First-principles data

PBE+D3(BJ) predicts that the Mg3Se4Zn(11-20) surface in R-3m, no. 166 (slab thickness = 3.8 Å) has a calculated lowest direct band-gap energy E_dir of 3.114 eV.
DFT-PBE gives Ca2O5Sr3 in C2/m, no. 12 a calculated lowest direct band-gap energy E_dir of 3.436 eV.
GLLB-SC gives a 2D sheet of alpha-GeSe in Pnma, no. 62 (2 layers thick) a calculated lowest direct band-gap energy E_dir of 1.734 eV. Measurements on GeSe (Pnma) find a smallest direct gap of 1.52 eV (nanostructure, 4 layers, diffuse reflectance).
HSE06@PBE predicts that Cd2Te3Zn in P3m1, no. 156 has a calculated lowest direct band-gap energy E_dir of 1.331 eV.
DFT-PBEsol predicts that AlGaInSb3 in Cm, no. 8 (remark: doubtful: the gap is so narrow that the bands may be crossed or inverted) has a calculated lowest direct band-gap energy E_dir of 0.106 eV.
optB86b-vdW gives the monoclinic Ga2O3(100) surface (slab thickness = 6.0 Å) a calculated lowest direct band-gap energy E_dir of 2.301 eV. Experiment gives bulk Ga2O3 (β, C2/m) a smallest direct gap of 4.9 eV (ARPES).
DFT-PBE predicts that c-AsB has a calculated lowest direct band-gap energy E_dir of 3.287 eV. In experiments on AsB (F-43m), the smallest direct gap is 4.12 eV (zinc blende, 300 K, spectroscopic ellipsometry).
DFT (LDA) gives the zinc blende TeZn(110) surface (slab thickness = 10.9 Å) a calculated lowest direct band-gap energy E_dir of 1.441 eV. As measured, bulk TeZn (F-43m) has a band gap of 2.26 eV (bulk).
DFT-PBEsol gives the GeS(11-20) surface in R3m, no. 160 (slab thickness = 7.5 Å) (remark: doubtful: the cells may differ in a second way, such as a distortion that only some of them made, so their differences needn't come from the stated change) a calculated lowest direct band-gap energy E_dir of 0.931 eV. Measurements on bulk GeS (Pnma) find a smallest direct gap of 1.6 eV (single crystal, room-temperature absorption).
HSE06@PBE gives the AlO2Rb(010) surface in Pna21, no. 33 (slab thickness = 4.0 Å) a calculated lowest direct band-gap energy E_dir of 3.767 eV.
DFT-r2SCAN gives the chalcopyrite AsGa2P(110) surface (slab thickness = 5.9 Å) a calculated lowest direct band-gap energy E_dir of 0.777 eV. Measurements on GaP0.5As0.5 (alloy, F-43m) find a smallest direct gap of 2.04 eV (polycrystal, 1e+17 carriers per cm³, 300 K, electroreflectance).
DFT (LDA) predicts that the Cd2HgS2Se(010) surface in Cm, no. 8 (slab thickness = 6.2 Å) has a calculated lowest direct band-gap energy E_dir of 1.262 eV.
DFT (LDA) predicts that a 2D sheet of α-MoO3 in Pnma, no. 62 (2 layers thick) has a calculated lowest direct band-gap energy E_dir of 2.494 eV. In the lab, MoO3 (orthorhombic alpha-MoO3, Pnma) shows a smallest direct gap of 3.2 eV (nanostructure, diffuse reflectance spectroscopy).
HSE06@PBE gives a 2D sheet of GeSe2Sn in P21/m, no. 11 (2 layers thick) a calculated lowest direct band-gap energy E_dir of 1.358 eV.
PBE+D4 predicts that the BaO2Sr(110) surface in P4/mmm, no. 123 (slab thickness = 10.9 Å) has a calculated lowest direct band-gap energy E_dir of 1.921 eV.
HSE06@PBE predicts that wurtzite CdS in P63mc has a calculated lowest direct band-gap energy E_dir of 2.115 eV. As measured, CdS (P63mc) has a band gap of 2.4 eV (295 K).